We ran DFT-r2SCAN on Sn2Rh (space group No. 64) (under uniaxial strain of -2% in the [100] direction) and found that its energy relative to the unstrained cell is 3.706 meV/atom and its uniaxial stress, positive in tension is -2.860 GPa.
We ran DFT-r2SCAN on Ru2CeCP (space group No. 63) ((001) plane strained biaxially by +0.75%) and found that its longest distance from Ce to its first shell of neighbours is 2.673 Å and its strain normal to the (001) plane is -0.624 %.
When Mo3V (space group No. 225) (at a pressure of 5 GPa) is calculated with DFT-PBEsol, the volume is 14 Å³ per atom.
When α-cristobalite-like carbon dioxide (space group No. 92) is calculated with vdW-DF-cx, the hole mass (harmonic mean over directions) is 1.422 m_e.
We ran DFT-PBEsol on RaNiCl6 (space group R-3m) (remark: without LO-TO splitting) and found that its highest zone-center phonon is 336 cm⁻¹.
When AgIn6Sn (space group P4/mmm) is calculated with DFT-PBEsol (remark: doubtful), the density of states within about 0.2 eV of the Fermi level is 0.464 states/eV per atom.
When TaSi3C4 (space group R3m) is calculated with SevenNet-l3i5 (machine-learned potential), the formation energy is -0.1 eV per atom.
When Al7Co (space group No. 225) is calculated with RPA@PBEsol (remark: doubtful: it includes the strain energy of another functional's geometry), the formation energy is 0.0 eV per atom.
When Bi2Na2O2SSe (space group No. 99) is calculated with SevenNet-l3i5+D3(BJ) (machine-learned potential), the volume is 19 Å³ per atom.
When SnLi4SiS6 (space group No. 1) (under uniaxial strain of +4.5% in the [100] direction) is calculated with PBEsol+D3, the volume is 20 Å³ per atom.
When lithium phosphate (Li3PO4) (space group No. 62) ((010) plane strained biaxially by +1%) is calculated with DFT-HSE06, the calculated smallest direct gap is 7.795 eV. Experimentally, unstrained Li3PO4 (Pnma) has an optical gap of 8.16 eV (single crystal, 293 K, optical absorption edge at K = 100 cm-1).
We ran ωB97X on montroydite (mercuric oxide) (space group No. 62) ((010) in-plane biaxial strain of -2.4%, no out-of-plane cell relaxation) and found that its calculated band gap is 7.3 eV. As measured, unstrained HgO (Pnma) has a band gap of 1.9 eV (powder).
When vanadium digermanide (VGe2) (space group No. 180) ((11-20) plane strained biaxially by +2.4%) is calculated with GAM, the volume is 15 Å³ per atom.
We ran DFT-HSE06 on CuAg7 (space group No. 69) and found that its volume is 17 Å³ per atom.
We ran DFT-PBEsol on Co3Cr2 (space group No. 139) (at a pressure of 10 GPa) and found that its calculated band gap is 0.0 eV.
When scheelite-type strontium tungstate ([001]–[100] shear strain: +4.5%) is calculated with DFT-HSE06, the calculated band gap is 5.9 eV.